{"compound": "hcp Sr", "space_group": "P63/mmc", "method": "AM05", "isotropic aggregate VS [km/s]": 1.579, "Debye temperature ΘD from the average sound velocity [K]": 138.4, "expt.": "Sr (Fm-3m): transverse speed of sound = 1.45 km/s; Sr (fcc, Fm-3m): Debye temperature = 148 K"}
{"compound": "Si1 Ta1", "space_group": "Cmmm", "method": "r²SCAN", "isotropic aggregate VS [km/s]": 2.976, "Debye temperature ΘD from the average sound velocity [K]": 394.8}
{"compound": "rock-salt HfN", "space_group": "Fm-3m", "method": "GGA-PBEsol", "isotropic aggregate VS [km/s]": 3.468, "Debye temperature ΘD from the average sound velocity [K]": 509.4, "expt.": "Debye temperature = 291 K (NaCl type, 298 K, diffraction, X-ray Debye-Waller factors)"}
{"compound": "wurtzite SiGe", "method": "GGA-PBEsol", "isotropic aggregate VS [km/s]": 3.811, "Debye temperature ΘD from the average sound velocity [K]": 453.2}
{"compound": "As1 Ga2 P1", "space_group": "Cm", "method": "GGA-PBE", "isotropic aggregate VS [km/s]": 3.162, "Debye temperature ΘD from the average sound velocity [K]": 370.7}
{"compound": "Cd3 Hg1 Se5 Zn1", "space_group": "Cc", "method": "Stillinger-Weber (force field)", "isotropic aggregate VS [km/s]": 2.137, "Debye temperature ΘD from the average sound velocity [K]": 237.1}
{"compound": "Pb2TiFeO6", "space_group": "P4/mmm", "method": "GGA-PBEsol", "isotropic aggregate VS [km/s]": 3.214, "Debye temperature ΘD from the average sound velocity [K]": 470.8}
{"compound": "Ca1 O6 Pb1 Zr2", "space_group": "Cmmm", "method": "r²SCAN+rVV10", "isotropic aggregate VS [km/s]": 3.754, "Debye temperature ΘD from the average sound velocity [K]": 521.0}
{"compound": "Na2YTe2F", "space_group": "Cmmm", "method": "WC", "isotropic aggregate VS [km/s]": 2.229, "Debye temperature ΘD from the average sound velocity [K]": 243.6}
{"compound": "MgY", "space_group": "P-6m2", "method": "r²SCAN", "isotropic aggregate VS [km/s]": 1.696, "Debye temperature ΘD from the average sound velocity [K]": 186.2}
{"compound": "Mg1 Pb1 S2", "space_group": "Pmmn", "method": "GGA-PBEsol", "isotropic aggregate VS [km/s]": 2.402, "Debye temperature ΘD from the average sound velocity [K]": 285.7}
{"compound": "Ge1 O4 Zr1", "space_group": "Cmmm", "method": "r²SCAN+D3(BJ)", "isotropic aggregate VS [km/s]": 4.514, "Debye temperature ΘD from the average sound velocity [K]": 673.0}
{"compound": "Al1 As4 Ga1 In2", "space_group": "Pmm2", "method": "r²SCAN+D3(BJ)", "isotropic aggregate VS [km/s]": 2.663, "Debye temperature ΘD from the average sound velocity [K]": 301.2}
{"compound": "Ca1 O4 Sr1", "space_group": "C2/m", "method": "GGA-PBEsol", "isotropic aggregate VS [km/s]": 2.973, "Debye temperature ΘD from the average sound velocity [K]": 416.5}
{"compound": "Co1 Rh1", "space_group": "Imma", "method": "MACE-MPA-0 (machine-learned potential)", "isotropic aggregate VS [km/s]": 3.384, "Debye temperature ΘD from the average sound velocity [K]": 477.8}
{"compound": "Ni2 Ti1 Zn1", "space_group": "Pmmm", "method": "GGA-PBE", "isotropic aggregate VS [km/s]": 2.532, "Debye temperature ΘD from the average sound velocity [K]": 361.2}
{"compound": "SnCd2F6", "space_group": "Cmmm", "method": "PET-MAD-S 1.6 (machine-learned potential)", "isotropic aggregate VS [km/s]": 2.147, "Debye temperature ΘD from the average sound velocity [K]": 299.0}
{"compound": "rutile MnF2", "method": "PBEsol+U", "isotropic aggregate VS [km/s]": 2.731, "Debye temperature ΘD from the average sound velocity [K]": 388.1, "expt.": "transverse speed of sound = 2.802 km/s (rutile, 298 K, isotropic Hill average from single-crystal elastic constants, ultrasonic pulse), Debye temperature = 402.7 K (rutile, 300 K, from elastic constants, Hill average of single-crystal constants, pulse ultrasonic)"}
{"compound": "Al1 Ga2 In3 N6", "space_group": "P3m1", "method": "r²SCAN", "isotropic aggregate VS [km/s]": 3.471, "Debye temperature ΘD from the average sound velocity [K]": 487.5}
{"compound": "C1 Ge3", "space_group": "Pmn21", "method": "GFN1-xTB (tight binding)", "isotropic aggregate VS [km/s]": 3.095, "Debye temperature ΘD from the average sound velocity [K]": 390.9}
{"compound": "Al4 As2 P1 Sb1", "space_group": "I-42m", "method": "GGA-PBEsol", "isotropic aggregate VS [km/s]": 3.233, "Debye temperature ΘD from the average sound velocity [K]": 373.1}
{"compound": "Ga3 In1 N4", "space_group": "Cm", "method": "GGA-PBEsol", "isotropic aggregate VS [km/s]": 3.690, "Debye temperature ΘD from the average sound velocity [K]": 529.7}
{"compound": "diamond-cubic Ge", "space_group": "Fd-3m", "method": "GGA-PBE", "isotropic aggregate VS [km/s]": 2.962, "Debye temperature ΘD from the average sound velocity [K]": 333.9, "expt.": "transverse speed of sound = 3.1 km/s (293 K), Debye temperature = 370 K (diamond)"}
{"compound": "Al1 Ga1 In1 P3", "space_group": "P3m1", "method": "LDA", "isotropic aggregate VS [km/s]": 3.356, "Debye temperature ΘD from the average sound velocity [K]": 400.0}
{"compound": "rhombohedral BaTiO3", "space_group": "R3m", "method": "GGA-PBEsol", "isotropic aggregate VS [km/s]": 3.131, "Debye temperature ΘD from the average sound velocity [K]": 445.8, "expt.": "BaTiO3 (P4mm): transverse speed of sound = 3160 m/s (298 K, poled ceramic, constant D)"}
{"compound": "Ge1 Si1 Sn2", "space_group": "Pmm2", "method": "LDA", "isotropic aggregate VS [km/s]": 2.550, "Debye temperature ΘD from the average sound velocity [K]": 281.9}
{"compound": "3C-SiC", "method": "EDIP (force field)", "isotropic aggregate VS [km/s]": 6.885, "Debye temperature ΘD from the average sound velocity [K]": 1040, "expt.": "Debye temperature = 1200 K (3C, quoted as acoustic-phonon Debye temperature, approximate); SiC (phase not stated): transverse speed of sound = 7.27 km/s (approximate)"}
{"compound": "Ge1 Si9", "space_group": "I-4", "method": "GFN1-xTB (tight binding)", "isotropic aggregate VS [km/s]": 4.324, "Debye temperature ΘD from the average sound velocity [K]": 509.4}
{"compound": "N4 Sn3", "space_group": "I-43d", "method": "PET-OMAD-S (machine-learned potential)", "isotropic aggregate VS [km/s]": 2.513, "Debye temperature ΘD from the average sound velocity [K]": 341.6}
{"compound": "CuZnO2", "space_group": "P3m1", "method": "GGA-PBEsol", "isotropic aggregate VS [km/s]": 2.120, "Debye temperature ΘD from the average sound velocity [K]": 317.7}
{"compound": "Cs2PdBr3Cl", "space_group": "Amm2", "method": "GGA-PBEsol", "isotropic aggregate VS [km/s]": 1.240, "Debye temperature ΘD from the average sound velocity [K]": 120.5}
{"compound": "Al1 Ga1 N4 Sc2", "space_group": "P-1", "system": "P-1 order with 80% unlike pairs", "method": "PET-OMat-S (machine-learned potential)", "isotropic aggregate VS [km/s]": 5.189, "Debye temperature ΘD from the average sound velocity [K]": 783.4}